Calculated properties

[PBEsol] zinc germanium nitride (space group P3m1), keeping the ZnSnN2 lattice: single-crystal elastic constant C33 = 155.3 GPa, single-crystal elastic constant C44 = 60.89 GPa, Poisson's ratio (Voigt–Reuss–Hill average) = 0.158, longitudinal wave velocity of the polycrystalline aggregate = 5.381 km/s, shear sound speed (polycrystalline) = 3.430 km/s, Debye temperature from elastic constants = 471.1 K
[PBEsol] indium aluminum arsenide (In2AlAs3) (space group I-4m2): single-crystal elastic constant C33 = 85.51 GPa, single-crystal elastic constant C44 = 39.17 GPa, Poisson's ratio (Voigt–Reuss–Hill average) = 0.288, empirical Vickers hardness estimate = 4.525 GPa, longitudinal wave velocity of the polycrystalline aggregate = 4.459 km/s, shear sound speed (polycrystalline) = 2.433 km/s
[PBE] indium gallium aluminum antimonide (InGa2Al3Sb6) (space group P31m): single-crystal elastic constant C33 = 97.56 GPa, single-crystal elastic constant C44 = 21.42 GPa, Poisson's ratio (Voigt–Reuss–Hill average) = 0.255, empirical Vickers hardness estimate = 4.024 GPa, longitudinal wave velocity of the polycrystalline aggregate = 4.134 km/s, shear sound speed (polycrystalline) = 2.370 km/s
[PBEsol] NbSiAs (space group P4/nmm): single-crystal elastic constant C33 = 338.0 GPa, single-crystal elastic constant C44 = 74.72 GPa, Poisson's ratio (Voigt–Reuss–Hill average) = 0.247, longitudinal wave velocity of the polycrystalline aggregate = 6.639 km/s, shear sound speed (polycrystalline) = 3.846 km/s, Debye temperature from elastic constants = 505.9 K
[PBEsol] ScAlN2 (space group P4/mmm): single-crystal elastic constant C33 = 404.7 GPa, single-crystal elastic constant C44 = 201.4 GPa
[PBE+D3(BJ)] HfSSe (space group P3m1): single-crystal elastic constant C33 = 43.98 GPa, single-crystal elastic constant C44 = 12.74 GPa
[PBE] ZrSiC2 (space group P3m1): single-crystal elastic constant C33 = 347.9 GPa, single-crystal elastic constant C44 = 4.36 GPa, Poisson's ratio (Voigt–Reuss–Hill average) = 0.397
[PBEsol] LaLuO3 (space group P3m1): single-crystal elastic constant C33 = 158.7 GPa, single-crystal elastic constant C44 = 73.51 GPa
[r²SCAN+rVV10] MoAsBr (space group R3m): single-crystal elastic constant C33 = 55.44 GPa, single-crystal elastic constant C44 = 17.27 GPa, Poisson's ratio (Voigt–Reuss–Hill average) = 0.239
[r2SCAN] α-beryllium sulfate: single-crystal elastic constant C33 = 103.1 GPa, single-crystal elastic constant C44 = 38.75 GPa, Poisson's ratio (Voigt–Reuss–Hill average) = 0.121, longitudinal wave velocity of the polycrystalline aggregate = 5.835 km/s, shear sound speed (polycrystalline) = 3.831 km/s, Debye temperature from elastic constants = 551.3 K
[PBEsol+D3] 2H-zinc sulfide: single-crystal elastic constant C33 = 166.8 GPa, single-crystal elastic constant C44 = 29.05 GPa, Poisson's ratio (Voigt–Reuss–Hill average) = 0.324, longitudinal wave velocity of the polycrystalline aggregate = 5.578 km/s, shear sound speed (polycrystalline) = 2.849 km/s, Debye temperature from elastic constants = 358.0 K; vs measured: C33 138 GPa (single crystal, ultrasonic), C44 28.6 GPa, Poisson's ratio 0.31 (single crystal); ZnS (F-43m): longitudinal speed of sound 5.4 km/s (from the elastic moduli and density); ZnS (phase not stated): Debye temperature 315 K (calorimetric, low-temperature limit); ZnS (sphalerite, F-43m): transverse speed of sound 2.56 km/s
[PBE] LiSr3SbO6 (space group R-3c): single-crystal elastic constant C33 = 172.1 GPa, single-crystal elastic constant C44 = 40.17 GPa, Poisson's ratio (Voigt–Reuss–Hill average) = 0.273, longitudinal wave velocity of the polycrystalline aggregate = 5.411 km/s, shear sound speed (polycrystalline) = 3.026 km/s, Debye temperature from elastic constants = 411.4 K
[PBEsol] Ge2Si (space group P3m1): single-crystal elastic constant C33 = 155.7 GPa, single-crystal elastic constant C44 = 46.77 GPa, Poisson's ratio (Voigt–Reuss–Hill average) = 0.208, empirical Vickers hardness estimate = 7.846 GPa, longitudinal wave velocity of the polycrystalline aggregate = 5.754 km/s, shear sound speed (polycrystalline) = 3.493 km/s
[PBE] Ga3NAs2 (space group P3m1): single-crystal elastic constant C33 = 162.2 GPa, single-crystal elastic constant C44 = 37.44 GPa
[GFN1-xTB (tight binding)] ordered Sn0.1Ge0.7Si0.2 (space group R3m): single-crystal elastic constant C33 = 124.9 GPa, single-crystal elastic constant C44 = 27.82 GPa
[PBEsol] aluminum phosphide (space group R-3m), keeping the GaP lattice: single-crystal elastic constant C33 = 190.3 GPa, single-crystal elastic constant C44 = 29.79 GPa, Poisson's ratio (Voigt–Reuss–Hill average) = 0.305, longitudinal wave velocity of the polycrystalline aggregate = 7.774 km/s, shear sound speed (polycrystalline) = 4.114 km/s, Debye temperature from elastic constants = 500.0 K; vs measured: unstrained AlP (F-43m): Debye temperature 687 K (300 K)
[PBEsol] calcite-type scandium borate: single-crystal elastic constant C33 = 203.3 GPa, single-crystal elastic constant C44 = 78.05 GPa, Poisson's ratio (Voigt–Reuss–Hill average) = 0.297, longitudinal wave velocity of the polycrystalline aggregate = 8.999 km/s, shear sound speed (polycrystalline) = 4.833 km/s, Debye temperature from elastic constants = 746.4 K
[PBE] wurtzite AlSb (space group P63mc): single-crystal elastic constant C33 = 106.1 GPa, single-crystal elastic constant C44 = 23.15 GPa, Poisson's ratio (Voigt–Reuss–Hill average) = 0.257, empirical Vickers hardness estimate = 4.303 GPa, longitudinal wave velocity of the polycrystalline aggregate = 4.607 km/s, shear sound speed (polycrystalline) = 2.634 km/s; vs measured: AlSb (F-43m): Poisson's ratio 0.268 (isotropic average of measured elastic constants), Knoop hardness 4 GPa, longitudinal speed of sound 4.91 km/s, transverse speed of sound 2.84 km/s
[PBE] HfTiC2 (space group P4/mmm): single-crystal elastic constant C33 = 509.4 GPa, single-crystal elastic constant C44 = 165.6 GPa, Poisson's ratio (Voigt–Reuss–Hill average) = 0.203, longitudinal wave velocity of the polycrystalline aggregate = 7.243 km/s, shear sound speed (polycrystalline) = 4.421 km/s, Debye temperature from elastic constants = 644.5 K
[LDA] Ge3C (space group P-4m2): single-crystal elastic constant C33 = 195.7 GPa, single-crystal elastic constant C44 = 88.24 GPa, Poisson's ratio (Voigt–Reuss–Hill average) = 0.244, empirical Vickers hardness estimate = 10.33 GPa, longitudinal wave velocity of the polycrystalline aggregate = 5.907 km/s, shear sound speed (polycrystalline) = 3.438 km/s
[r2SCAN] Y2InN3 (space group P-3m1), at 10 GPa: single-crystal elastic constant C33 = 367.6 GPa, single-crystal elastic constant C44 = 109.3 GPa
[PBE] Ti2Ni2InP (space group R3m): single-crystal elastic constant C33 = 225.5 GPa, single-crystal elastic constant C44 = 67.37 GPa
[PBE] hcp Sc (space group P63/mmc): single-crystal elastic constant C33 = 101.1 GPa, single-crystal elastic constant C44 = 29.19 GPa, Poisson's ratio (Voigt–Reuss–Hill average) = 0.256, longitudinal wave velocity of the polycrystalline aggregate = 5.650 km/s, shear sound speed (polycrystalline) = 3.237 km/s, Debye temperature from elastic constants = 368.0 K; vs measured: C33 106.2 GPa (single crystal, 300 K), C44 27.7 GPa (α, hcp, 300 K), Poisson's ratio 0.279 (hcp, α, 298 K), longitudinal speed of sound 5.57 km/s, transverse speed of sound 3.07 km/s (polycrystal, transducer transit time), Debye temperature 360 K (low-temperature value)
[PBEsol] ordered Ge0.125Si0.875 (space group P-4m2): single-crystal elastic constant C33 = 151.2 GPa, single-crystal elastic constant C44 = 71.86 GPa, Poisson's ratio (Voigt–Reuss–Hill average) = 0.229, empirical Vickers hardness estimate = 9.053 GPa, longitudinal wave velocity of the polycrystalline aggregate = 7.902 km/s, shear sound speed (polycrystalline) = 4.683 km/s